Computed values

When Zn2SSe (R3m) is calculated with GGA-PBEsol (remark: without LO-TO splitting), the highest phonon wavenumber at q = 0 (without LO–TO splitting) is 330 cm⁻¹.
We ran MACE-MPA-0 (machine-learned potential) on Nb4As2O (P-6m2) (remark: without LO-TO splitting) and found that its highest phonon wavenumber at q = 0 (without LO–TO splitting) is 382 cm⁻¹.
We ran PET-OMAD-S (machine-learned potential) on a two-dimensional structure of GeS (germanium monosulfide) (remark: without LO-TO splitting) and found that its highest phonon wavenumber at q = 0 (without LO–TO splitting) is 332 cm⁻¹.
When LuNbO4 (lutetium niobate) (P-4m2) is calculated with r2SCAN meta-GGA (remark: without LO-TO splitting), the highest phonon wavenumber at q = 0 (without LO–TO splitting) is 658 cm⁻¹.
We ran CHGNet 0.3.0 (machine-learned potential) on Zn3HgS4 (P-4m2) (-2.4% biaxial strain in the (001) plane) (remark: without LO-TO splitting) and found that its highest phonon wavenumber at q = 0 (without LO–TO splitting) is 288 cm⁻¹.
When TiSiC2 (P3m1) (+1% biaxial strain in the (0001) plane) is calculated with DFT-LDA (remark: without LO-TO splitting), the highest phonon wavenumber at q = 0 (without LO–TO splitting) is 729 cm⁻¹.
When Al3P2As (Imm2) is calculated with GFN1-xTB (tight binding) (remark: without LO-TO splitting), the highest phonon wavenumber at q = 0 (without LO–TO splitting) is 402 cm⁻¹.
When C16 RhZr2 (-0.75% biaxial strain in the (001) plane) is calculated with GGA-PBEsol (remark: without LO-TO splitting), the highest phonon wavenumber at q = 0 (without LO–TO splitting) is 208 cm⁻¹.
When Zr6HfGeO16 (C2) is calculated with MACE-MPA-0 (machine-learned potential) (remark: without LO-TO splitting), the highest phonon wavenumber at q = 0 (without LO–TO splitting) is 722 cm⁻¹.
We ran PET-OMAD-S (machine-learned potential) on PbCaS2 (P4/mmm) (remark: without LO-TO splitting) and found that its highest phonon wavenumber at q = 0 (without LO–TO splitting) is 183 cm⁻¹.
We ran GGA-PBEsol on B2 RhAl (Pm-3m) (at 6 GPa) (remark: without LO-TO splitting) and found that its highest phonon wavenumber at q = 0 (without LO–TO splitting) is 303 cm⁻¹.
When In2O (Pn-3m) (at 2 GPa) is calculated with r2SCAN meta-GGA (remark: without LO-TO splitting), the highest phonon wavenumber at q = 0 (without LO–TO splitting) is 358 cm⁻¹.
We ran r2SCAN+rVV10 on 2H-tungsten telluride (remark: without LO-TO splitting) and found that its highest phonon wavenumber at q = 0 (without LO–TO splitting) is 247 cm⁻¹.
When ThPd2H2 (P6/mmm) is calculated with r2SCAN meta-GGA (remark: without LO-TO splitting), the highest phonon wavenumber at q = 0 (without LO–TO splitting) is 1286 cm⁻¹.
We ran rev-vdW-DF2 on WO2 (tungsten dioxide) (P63/mmc) (remark: without LO-TO splitting) and found that its highest phonon wavenumber at q = 0 (without LO–TO splitting) is 709 cm⁻¹.
We ran GGA-PBE on double perovskite Ba2ScNbO6 (Fm-3m) (remark: without LO-TO splitting) and found that its highest phonon wavenumber at q = 0 (without LO–TO splitting) is 760 cm⁻¹.
When TiHf3O8 (P-43m) is calculated with GGA-PBEsol (remark: without LO-TO splitting), the highest phonon wavenumber at q = 0 (without LO–TO splitting) is 730 cm⁻¹.
We ran PBE+D3 on a two-dimensional structure of BiTeCl (bismuth telluride chloride) (+0.8% uniaxial strain along a shortest lattice vector) (remark: without LO-TO splitting) and found that its highest phonon wavenumber at q = 0 (without LO–TO splitting) is 188 cm⁻¹.
When NaCl-type lithium hydride (-0.8% uniaxial strain along [111]) is calculated with PBEsol+D3(BJ) (remark: without LO-TO splitting), the highest phonon wavenumber at q = 0 (without LO–TO splitting) is 708 cm⁻¹. When unstrained LiH (Fm-3m) is measured, the highest zone-centre phonon is 590.4 cm⁻¹ (zone-centre TO phonon).
When CdZn2Mg3S3Se3 (P31m) (-2.4% uniaxial strain along [0001]) is calculated with GGA-PBEsol (remark: without LO-TO splitting), the highest phonon wavenumber at q = 0 (without LO–TO splitting) is 346 cm⁻¹.
We ran GGA-PBEsol on HfSi5C6 (P3m1) (remark: without LO-TO splitting) and found that its highest phonon wavenumber at q = 0 (without LO–TO splitting) is 900 cm⁻¹.
When wurtzite GaN (P63mc) (on the lattice of AlN) is calculated with GGA-PBE (remark: without LO-TO splitting), the highest phonon wavenumber at q = 0 (without LO–TO splitting) is 747 cm⁻¹. In the lab, unstrained GaN (P63mc) shows a highest zone-centre phonon of 692 cm⁻¹ (300 K, inelastic x-ray scattering).
When SnGe (Pmma) (+2.25% shear strain between [100] and [010]) is calculated with PBE+D3(BJ) (remark: without LO-TO splitting), the highest phonon wavenumber at q = 0 (without LO–TO splitting) is 225 cm⁻¹.
When cubic vanadium monocarbide is calculated with GFN1-xTB (tight binding) (remark: without LO-TO splitting), the highest phonon wavenumber at q = 0 (without LO–TO splitting) is 429 cm⁻¹.